{"compound": "KLaP2Se6", "space_group": "P21", "method": "r²SCAN+rVV10", "average volume per atom [Å3/atom]": 27.2}
{"compound": "NaAlS2", "space_group": "Pna21, #33", "method": "r²SCAN+rVV10", "average volume per atom [Å3/atom]": 22.2}
{"compound": "LaCo5H3", "space_group": "Amm2, #38", "method": "r2SCAN", "maximum local magnetic moment [μB]": 2.04, "μ_0M_s [T]": 0.98, "magnitude of the spin polarization at the Fermi level [%]": 60, "energy of the lowest non-ferromagnetic order relative to the ferromagnetic state [meV per magnetic atom]": 44}
{"compound": "Cr2Pt5Al", "space_group": "P4/mmm", "method": "PBE", "computed bandgap [eV]": 0.00}
{"compound": "LiYS2", "space_group": "R-3m, #166", "method": "PBE", "heat of formation [eV/atom]": -1.88}
{"compound": "AlB2-type uranium disilicide", "method": "r2SCAN", "average volume per atom [Å3/atom]": 18.4, "lab value": "volume 20.08 Å³/atom (diffraction)"}
{"compound": "SrGdMnO4", "space_group": "I4mm, #107", "method": "r²SCAN+U+rVV10", "average volume per atom [Å3/atom]": 12.7}
{"compound": "TiFeBe4", "space_group": "Cmmm, #65", "method": "r2SCAN", "heat of formation [eV/atom]": -0.14}
{"compound": "Na2AuBi", "space_group": "F-43m, #216", "method": "r2SCAN", "net spin moment [μB per atom]": 0.00}
{"compound": "Ba2Ir2SbAs", "space_group": "Pmc21, #26", "method": "r2SCAN", "D_calc [g/cm³]": 8.76, "energy relative to competing phases [meV per atom]": 143, "E_coh [eV/atom]": 4.69, "DOS at the Fermi level [per eV per atom]": 0.83}
{"compound": "NpTi2O6", "space_group": "C2/m", "method": "r2SCAN", "average volume per atom [Å3/atom]": 12.4}
{"compound": "CoVMoO6", "space_group": "P42nm, #102", "method": "r²SCAN+rVV10", "average volume per atom [Å3/atom]": 10.3}
{"compound": "MgRu2Sb", "space_group": "Fm-3m, #225", "method": "derived from the RPA on formation and cohesion (on PBEsol's orbitals)", "RPA-calculated energy of formation per atom of magnesium [eV]": -0.98}
{"compound": "CeMnAsO", "space_group": "P4/nmm, #129", "method": "r2SCAN", "net spin moment [μB per atom]": 0.00}
{"compound": "Bi3O2Cl2F3 (10-1) surface", "space_group": "P-1, #2", "method": "r²SCAN+rVV10", "surface formation energy [J m⁻²]": 0.29}
{"compound": "manganese dibromide", "space_group": "P-3m1, #164", "method": "r²SCAN+U+rVV10", "net spin moment [μB per atom]": 0.00}